DFT results

| Compound | Symmetry | Functional | Result | experiment |
|---|---|---|---|---|
| BaHfO8V2 | P-3m1 | DFT (r2SCAN) | G_VRH 31.07 GPa; VRH Young's modulus 81.43 GPa; C11 137.6 GPa; C12 69.40 GPa | - |
| CoPt2Cu2 | R-3m | MACE-MPA-0 (machine-learned potential) | G_VRH 81.34 GPa; VRH Young's modulus 214.9 GPa; C11 339.7 GPa; C12 152.4 GPa; C13 126.3 GPa; C33 318.0 GPa | - |
| Co3Cu3Ni | R3m | MACE-MPA-0 (machine-learned potential) | G_VRH 76.32 GPa; VRH Young's modulus 199.2 GPa; C11 311.4 GPa; C12 131.7 GPa; C13 84.93 GPa; C33 309.2 GPa | - |
| O4SrY2 | Cmcm | DFT (r2SCAN) | G_VRH 63.74 GPa; VRH Young's modulus 164.2 GPa; Poisson's ratio (Voigt–Reuss–Hill average) 0.288; longitudinal sound speed in the polycrystalline material 6.384 km/s; aggregate shear-wave velocity V_S 3.485 km/s; θ_D from elastic constants 470.3 K | O4SrY2 (Pnma): shear modulus 64 GPa (polycrystal, 99% dense, ultrasonic pulse-echo), Young's modulus 162 GPa (polycrystal, 99% dense, ultrasonic pulse-echo), longitudinal speed of sound 6.175 km/s (polycrystal, 99% dense, ultrasonic pulse-echo), transverse speed of sound 3.479 km/s (polycrystal, 99% dense, ultrasonic pulse-echo), Debye temperature 471 K (polycrystal, from elastic constants, from room-temperature sound velocities, ultrasonic pulse-echo) |
| Al8Co3Pt2Ru3 | I4/mmm | PET-OMat-S (machine-learned potential) | G_VRH 94.22 GPa; VRH Young's modulus 242.2 GPa; maximum zone-centre phonon frequency ω_max of the modelled cell 406.6 cm^-1; formation energy referenced to the P4/mmm phases of PtCo3Al4 and PtRu3Al4 -16.91 meV per atom; Poisson's ratio (Voigt–Reuss–Hill average) 0.285; longitudinal sound speed in the polycrystalline material 6.036 km/s | - |
| S3Se5 | P1 | rev-vdW-DF2 | G_VRH 8.75 GPa; VRH Young's modulus 21.95 GPa; maximum zone-centre phonon frequency ω_max of the modelled cell 386.6 cm^-1; mixing energy relative to Se and S in the C2/c structure 25.01 meV per atom; Poisson's ratio (Voigt–Reuss–Hill average) 0.254 | - |
| B3V | C2/m | MACE-MPA-0 (machine-learned potential) | G_VRH 211.0 GPa; VRH Young's modulus 512.5 GPa; Poisson's ratio (Voigt–Reuss–Hill average) 0.215; longitudinal sound speed in the polycrystalline material 11.51 km/s; aggregate shear-wave velocity V_S 6.936 km/s; θ_D from elastic constants 1147 K | - |
| ordered Hf0.25Ti0.75Au | Fmm2 | MACE-MPA-0 (machine-learned potential) | G_VRH 33.26 GPa; VRH Young's modulus 91.93 GPa; maximum zone-centre phonon frequency ω_max of the modelled cell 182.0 cm^-1; formation energy referenced to the Pmma phases of TiAu and HfAu 8.704 meV per atom; Poisson's ratio (Voigt–Reuss–Hill average) 0.382; longitudinal sound speed in the polycrystalline material 3.662 km/s | - |
| MgHfN2 | R-3m | DFT (PBEsol) | G_VRH 142.4 GPa; VRH Young's modulus 344.4 GPa; C11 465.4 GPa; C12 100.3 GPa; C13 71.94 GPa; C33 371.8 GPa | - |
| RuCo2Pt2Al5 | Amm2 | PET-OMat-S (machine-learned potential) | G_VRH 77.66 GPa; VRH Young's modulus 203.9 GPa; maximum zone-centre phonon frequency ω_max of the modelled cell 363.2 cm^-1; Poisson's ratio (Voigt–Reuss–Hill average) 0.313; longitudinal sound speed in the polycrystalline material 5.534 km/s; aggregate shear-wave velocity V_S 2.888 km/s | - |
| AgAl8CuIr2Sc4 | Cm | SevenNet-l3i5 (machine-learned potential) | G_VRH 29.18 GPa; VRH Young's modulus 80.04 GPa; maximum zone-centre phonon frequency ω_max of the modelled cell 329.2 cm^-1; formation energy referenced to the Amm2 phases of Sc2IrCuAl4 and Sc2IrAgAl4 -3.848 meV per atom; Poisson's ratio (Voigt–Reuss–Hill average) 0.371; longitudinal sound speed in the polycrystalline material 4.993 km/s | - |
| LaS2SeYb | Cmc21 | DFT (r2SCAN) | G_VRH 38.52 GPa; VRH Young's modulus 98.75 GPa; formation energy referenced to the Cmcm phases of LaYbS3 and LaYbSe3 -10.77 meV per atom; Poisson's ratio (Voigt–Reuss–Hill average) 0.282; longitudinal sound speed in the polycrystalline material 4.552 km/s; aggregate shear-wave velocity V_S 2.509 km/s | - |
| Al2MgS3Se | Cm | DFT (PBEsol) | G_VRH 19.76 GPa; VRH Young's modulus 51.38 GPa; maximum zone-centre phonon frequency ω_max of the modelled cell 471.2 cm^-1; formation energy referenced to the I-42m phases of MgAl2Se4 and MgAl2S4 3.581 meV per atom; Poisson's ratio (Voigt–Reuss–Hill average) 0.300; longitudinal sound speed in the polycrystalline material 5.063 km/s | - |
| Y5AgSe3S | Cm | PET-MAD-S 1.6 (machine-learned potential) | G_VRH 32.13 GPa; VRH Young's modulus 84.15 GPa; maximum zone-centre phonon frequency ω_max of the modelled cell 252.5 cm^-1; formation energy referenced to the C2/m phases of Y5AgSe4 and Y5AgS4 3.145 meV per atom; Poisson's ratio (Voigt–Reuss–Hill average) 0.310; longitudinal sound speed in the polycrystalline material 4.525 km/s | - |
| Cr5MoV | P21/m | MACE-MPA-0 (machine-learned potential) | G_VRH 100.2 GPa; VRH Young's modulus 265.5 GPa; maximum zone-centre phonon frequency ω_max of the modelled cell 322.6 cm^-1; formation energy referenced to the R-3m phases of VMo6 and VCr6 43.59 meV per atom; Poisson's ratio (Voigt–Reuss–Hill average) 0.325; longitudinal sound speed in the polycrystalline material 7.119 km/s | - |
| CrFeCo2 | I-4m2 | MEAM (force field) | G_VRH 58.91 GPa; VRH Young's modulus 160.9 GPa; C11 249.8 GPa; C12 190.5 GPa; C13 165.7 GPa; C33 254.3 GPa | - |
| Pt6Rh2Ru | C2/m | PET-OMAD-S (machine-learned potential) | G_VRH 114.6 GPa; VRH Young's modulus 301.2 GPa; Poisson's ratio (Voigt–Reuss–Hill average) 0.314; longitudinal sound speed in the polycrystalline material 4.735 km/s; aggregate shear-wave velocity V_S 2.464 km/s; θ_D from elastic constants 337.1 K | - |
| IrPt8 | I4/mmm | PET-MAD-S 1.6 (machine-learned potential) | G_VRH 52.10 GPa; VRH Young's modulus 145.4 GPa; C11 309.2 GPa; C12 181.6 GPa; C13 203.6 GPa; C33 284.9 GPa | - |
| BaRh4Sn6 | I-42m | PET-OMAD-S (machine-learned potential) | G_VRH 59.33 GPa; VRH Young's modulus 150.3 GPa; C11 197.9 GPa; C12 54.67 GPa; C13 59.41 GPa; C33 226.8 GPa | - |
| Ge4MoRu3 | R3 | PET-OMAD-S (machine-learned potential) | G_VRH 86.93 GPa; VRH Young's modulus 224.9 GPa; maximum zone-centre phonon frequency ω_max of the modelled cell 301.4 cm^-1; formation energy referenced to the P213 phases of RuGe and MoGe 25.82 meV per atom; Poisson's ratio (Voigt–Reuss–Hill average) 0.293; longitudinal sound speed in the polycrystalline material 5.455 km/s | - |
| ordered Ba0.5Sr1.5Au3 | Amm2 | PET-OMAD-S (machine-learned potential) | G_VRH 15.47 GPa; VRH Young's modulus 41.49 GPa; maximum zone-centre phonon frequency ω_max of the modelled cell 139.8 cm^-1; formation energy referenced to the Cmcm phases of Ba2Au3 and Sr2Au3 14.33 meV per atom; Poisson's ratio (Voigt–Reuss–Hill average) 0.341; longitudinal sound speed in the polycrystalline material 2.579 km/s | - |
| La3Cu2Zn | P4/mmm | PET-OMAD-S (machine-learned potential) | G_VRH 12.55 GPa; VRH Young's modulus 35.13 GPa; C11 65.65 GPa; C12 54.20 GPa; C13 54.64 GPa; C33 66.42 GPa | - |
| AcLaS4 | Cm | PET-OMat-S (machine-learned potential) | G_VRH 21.93 GPa; VRH Young's modulus 58.43 GPa; Poisson's ratio (Voigt–Reuss–Hill average) 0.332; longitudinal sound speed in the polycrystalline material 4.166 km/s; aggregate shear-wave velocity V_S 2.089 km/s; θ_D from elastic constants 231.9 K | - |
| Hf2Pd9Pt3Sc2 | I4/mmm | MACE-MPA-0 (machine-learned potential) | G_VRH 85.05 GPa; VRH Young's modulus 221.2 GPa; maximum zone-centre phonon frequency ω_max of the modelled cell 226.1 cm^-1; formation energy referenced to the P4/mmm phases of ScHfPt6 and ScHfPd6 -4.095 meV per atom; Poisson's ratio (Voigt–Reuss–Hill average) 0.300; longitudinal sound speed in the polycrystalline material 4.845 km/s | - |